Computed values

* Co₂Te₂V (space group Pnma): r2SCAN+rVV10 volume per atom 18.6 Å³ per atom
* HfN₄Zr₂ (space group I4̄2d): r²SCAN bulk modulus 202 GPa
* As₁₆S₁₇ (space group P2): G0W0@r2SCAN (with r2SCAN's spin-orbit coupling added) calculated smallest direct gap from G0W0 with spin-orbit coupling 3.04 eV, calculated difference between the direct and fundamental band gaps (G0W0+SOC) 0.15 eV
* In₁₅MnS₁₆Te₈ (space group Cm): HSEsol maximum local magnetic moment 4.16 Bohr magnetons, magnetic polarization J 0.04 T
* Ru₂YZr(111) slab (space group P4/mmm): r2SCAN+rVV10 surface energy 2.41 J/m²
* Nd2Sn2O7 (space group Fd-3m): HSE (remark: 4f levels left out) calculated smallest valence-to-conduction band separation at the same k-point 4.45 eV; vs lab value: band gap 3.5 eV (pyrochlore)
* HfSc(101̄0) slab (space group P6̄m2): GGA-PBEsol surface energy 1.64 J/m²
* zinc(II) oxide (space group F4̄3m): r²SCAN optical dielectric constant calculated with r2SCAN 4.53; vs lab value: ZnO (P63mc): electronic permittivity 3.7 (optical frequencies)
* tetragonal InTe (space group I4/mcm), (100) surface: RPBE (remark: relaxed again to a volume 9% larger than its try's) RPBE-calculated sulfur adsorption energy ΔE_S* 0.49 eV
* chalcopyrite magnesium silicon phosphide: r²SCAN volume per atom 20.9 Å³ per atom; vs lab value: volume 20.65 Å³/atom (diffraction)
* BeRu₃V₂(011̄1) slab (space group P3̄m1): r²SCAN surface energy 3.28 J/m²
* Sb₃SeY₄ (space group Cmmm): r²SCAN shear modulus μ 43 GPa, modulus of elasticity 106 GPa